Simulation summary

Task: estimate the vdW-DF3-opt2 result for orthorhombic ZnSiSbAs [I2$_{1}$2$_{1}$2$_{1}$].
Answer: mean atomic volume 24.6 A^3/atom

Task: estimate the r2SCAN meta-GGA result for tetragonal TaCrIr$_{6}$ [P4/mmm].
Answer: mean atomic volume 14.4 A^3/atom

Task: estimate the r²SCAN+rVV10 result for orthorhombic CuCoSnSe$_{4}$ [Imma].
Answer: mean atomic volume 20.6 A^3/atom

Q: What does DFT (PBEsol) give for MgZnPbVO6 [R3]?
A: The mean atomic volume is 11.4 A^3/atom.

Q: What does r2SCAN meta-GGA give for triclinic LiBaYICl$_{5}$ [P1]?
A: The mean atomic volume is 30.8 A^3/atom.

Q: What does SevenNet-0 (machine-learned potential) give for B20 manganese monosilicide (P = 10 GPa)?
A: The mean atomic volume is 11.0 A^3/atom.
In the lab, MnSi (P213) at ambient pressure shows a volume of 11.82 Å³/atom (diffraction).

Task: estimate the rev-vdW-DF2 result for trigonal ZrSnSe$_{2}$Te$_{2}$ [P$\bar{3}$m1] ((0001) biaxial strain, ε = -3%).
Answer: mean atomic volume 27.8 A^3/atom

Q: What does r²SCAN+rVV10 give for Pb2S3 [R-3]?
A: The mean atomic volume is 26.8 A^3/atom.

Q: What does r2SCAN meta-GGA give for tetragonal Cs$_{2}$Sr$_{2}$AsSb [P4mm]?
A: The mean atomic volume is 45.1 A^3/atom.

Q: What does LAK give for orthorhombic PtPdSi$_{2}$ [Pmc2$_{1}$]?
A: The mean atomic volume is 15.4 A^3/atom.

Q: What does DFT (PBEsol) give for orthorhombic ZrCoGe [Pnma] (ε_[010] = -2%, uniaxial)?
A: The mean atomic volume is 14.9 A^3/atom.

Task: estimate the r2SCAN meta-GGA result for Hf2Zr6ON [Fm-3m].
Answer: mean atomic volume 18.7 A^3/atom

Q: What does PET-MAD-S 1.6 (machine-learned potential) give for rhombohedral Ta$_{3}$Ru$_{3}$Ga$_{2}$ [R3m]?
A: The mean atomic volume is 15.5 A^3/atom.

Task: estimate the r2SCAN meta-GGA result for orthorhombic In$_{3}$S$_{4}$ [Cmmm] (ε_[010] = -2%, uniaxial).
Answer: mean atomic volume 22.5 A^3/atom
In experiments on unstrained In3S4 (Fd-3m), the volume is 22.02 Å³/atom (diffraction).

Task: estimate the PET-MAD-S 1.6+D3(BJ) (machine-learned potential) result for orthorhombic HfZrO$_{2}$Se$_{2}$ [Pmm2] (P = 2.5 GPa).
Answer: mean atomic volume 19.2 A^3/atom

Q: What does PET-OMat-S (machine-learned potential) give for orthorhombic Cd$_{4}$SSe$_{3}$ [Amm2]?
A: The mean atomic volume is 28.9 A^3/atom.